Co5MoTi6 [Immm] | PBEsol | formation enthalpy -0.39 eV atom⁻¹
Al2NiCo [I4/mmm] | r²SCAN | length of lattice vector a 3.973 Å | unit-cell parameter c 11.67 Å | calculated density 6.188 g/cm³ | nearest-neighbor distance averaged over all atoms 2.445 Å
AuCu3 [Pmm2] | LDA | density of states within about 0.2 eV of the Fermi energy 0.298 states/eV per atom | Fermi-surface average of vF 9.311 10⁵ m/s
tellurium disulfide [P212121] | PET-OMat-S (machine-learned potential) (remark: doubtful: it includes the strain energy of another functional's geometry) | formation enthalpy 0.17 eV atom⁻¹
AlScLa2O6 [I4/m] | PBEsol | photon energy at which the absorption coefficient reaches 10 μm⁻¹ 4.643 eV | R(589 nm) 16.23 % | RI at 589 nm 2.349 | k at 589 nm 0.000 | RI at 193 nm 2.628 | k at 193 nm 1.022
selenious anhydride [Fdd2] | PET-OMAD-S (machine-learned potential) | cell volume per atom 13.9 Å³ per atom [lab value: SeO2 (P42/mbc): volume = 14.65 Å³/atom (173 K, diffraction)]
GaAlPd5Ca [Cmcm] | PET-OMAD-S (machine-learned potential) | cell volume per atom 15.4 Å³ per atom
Zn5MgS5Se [P3m1] | SevenNet-l3i5 (machine-learned potential) | lowest Γ-point phonon frequency excluding acoustic modes (imaginary reported as negative) 34.67 cm^-1
Co4RhHf5 [P4/mmm] | MACE-MPA-0 (machine-learned potential) | bulk modulus K 148 GPa
PbGe3O8 [C2/m], +0.8% uniaxial strain along [010] | SCAN | effective mass of electrons 0.17 m_e
BaCa2Zn2CdIn [R3m] | LDA (remark: doubtful: it includes the strain energy of another functional's geometry) | formation enthalpy -0.27 eV atom⁻¹
Sn2MnReO6 [Fm-3m] | r²SCAN (remark: doubtful) | formation enthalpy -1.40 eV atom⁻¹
manganese hexafluorozirconate [R-3] | HSE06 (remark: doubtful) | effective mass of electrons 2.07 m_e
Zn7PbO8 [P3m1] | DD-r2SCANH | calculated Eg 2.94 eV
ZnHf8 [I4/mmm], at 2 GPa | GAM | density of states within about 0.2 eV of the Fermi energy 0.942 states/eV per atom
Co4NbGe3 [I4/mmm] | PBEsol | speed of sound (shear waves, polycrystal) 2.268 km/s | θD from the mean sound velocity 331.3 K